wurtzite CdSe (space group P63mc), (10-10) surface, 7.6 Å film by DFT-PBE => ionization energy 5.72 eV; vs experiment: CdSe (P63mc): ionisation energy 6.62 eV (photoemission)
Al₆P₂SbAs₃ (space group Cm) by PET-OMAD-S (machine-learned potential) => shear modulus (Hill average) 35.45 GPa, Young's modulus (Hill average) 90.70 GPa, highest zone-centre vibration of the computed cell 412.0 cm⁻¹, energy of mixing from Al3PAs2 and Al3PSb2 in the Cm structure 11.03 meV/atom, Poisson's ratio (Hill average) 0.279, Vickers hardness (empirical estimate) 5.353 GPa
TiIrO₄ (space group Cmmm), Fe incorporated on the Ir sublattice, 1 in 4 by DFT-PBE => lattice constant a 6.466 Å, lattice constant b 6.500 Å, lattice constant c 3.046 Å, mean distance from the doped site to its 6 nearest neighbours 1.917 Å, change in volume per atom -2.239 %
half-Heusler ScPtSb by DFT-r2SCAN => Poisson's ratio (Hill average) 0.290, longitudinal speed of sound in a polycrystal 4.669 km/s, transverse speed of sound in a polycrystal 2.537 km/s, elastic Debye temperature 303.7 K
wurtzite GaP (space group P63mc), (11-20) surface, 3.8 Å film by HSE06@PBE => theoretical smallest direct gap 2.752 eV; vs experiment: GaP (P63mc): band gap 2.19 eV (nanostructure, film, 10 K, photoluminescence excitation)
AlAs by DFT (LDA) => volume 22.5 Å³/atom; vs experiment: volume 22.67 Å³/atom (diffraction)
Ga3Al2As2Sb3 (space group R3m), (11-20) surface, 8.5 Å film by DFT (LDA) => theoretical smallest direct gap 1.163 eV
MnFe2Pd3Ni6 (space group Pm), neutral Ni vacancy (next to 2 Fe, 2 Mn, 4 Ni and 4 Pd), 24-atom cell by DFT-PBEsol => mean outward shift of the defect site's first shell of neighbours -0.015 Å, largest shift of a host atom 0.104 Å
SnGeTe₂ (space group Cm) by SevenNet-l3i5 (machine-learned potential) => formation energy -0.19 eV/atom
Ge₃Si₅C₅Sn₃ (space group Pm), B incorporated on the C sublattice (site 5 of 5), 20% B by DFT-r2SCAN => lattice constant a 6.310 Å, lattice constant b 3.433 Å, lattice constant c 12.10 Å, mean distance from the doped site to its nearest neighbour 1.918 Å, change in volume per atom 1.319 %
Mg₂GeSiO₆ (space group R3), neutral Mg monovacancy (site 1 of 2), 40-atom cell by DFT-PBEsol => mean outward shift of the defect site's first shell of neighbours 0.077 Å, largest shift of a host atom 0.128 Å
Ga₃P₂As (space group Imm2) by DFT-PBEsol => formation energy -0.37 eV/atom
WMoS2Se2 (space group P3m1), Cl substituting for S (next to 3 Mo), under -1.5% of biaxial strain in the (0001) plane, 1 in 8 by PBE+D3(BJ) => substitution energy 1.18 eV
NaBiS₂ (space group R3̄m), neutral S antisite on the Bi site, 28-atom cell by DFT (LDA) => net spin moment of the cell 0.988 μB, largest spin moment on one atom 0.375 μB
Nb2CN (space group C2/m), (100) surface, 13.4 Å film by DFT-PBE => mean distance to the nearest neighbour 2.162 Å, distance between the film's outermost nuclei 11.43 Å, shortest distance between two atoms 2.042 Å
SnSSe (space group C2/m), 2D form, 1 layer by DFT-HSE06 => theoretical smallest direct gap 1.849 eV
Mg₂SSe (110) surface (space group P4/mmm), 10.6 Å film by SevenNet-l3i5 (machine-learned potential) => surface energy 0.27 J/m2
antiferrodistortive SrTiO₃ (100) surface, 11.1 Å film by HSE03 => theoretical band gap 3.76 eV; vs experiment: bulk SrTiO3 (perovskite, I4/mcm): band gap 3.22 eV (single crystal, 8 K, photoluminescence)
ScInN₂ (110) surface (space group P4/mmm), 6.9 Å film by DFT (LDA) => work function 4.03 eV
HfTi5N6 (space group C2/m), (100) surface, 4.5 Å film by MACE-MPA-0 (machine-learned potential) => surface energy 2.73 J/m2
LiCl (space group Immm), Zn substituting for Li, under +1.5% of biaxial strain in the (110) plane, 1 in 27 by DFT-PBEsol => lattice constant a 3.582 Å, lattice constant b 3.632 Å, lattice constant c 5.137 Å, mean distance from the doped site to its 6 nearest neighbours 2.679 Å, change in volume per atom 0.795 %
Ti₃Se₄ (0001) surface (space group P6₃/m), 3.6 Å film by DFT-PBE => surface energy 0.41 J/m2
TiFeH2 (space group Cmmm) by DFT-r2SCAN (remark: doubtful) => density of states within about 0.4 eV of the Fermi level 0.610 states/eV per atom
PtAgCuZn (110) surface (space group Pmm2), 11.2 Å film by r2SCAN+D3(BJ)-ATM+SOC (remark: doubtful: the k-mesh, or the interpolation on it, may be too coarse) => work function 4.87 eV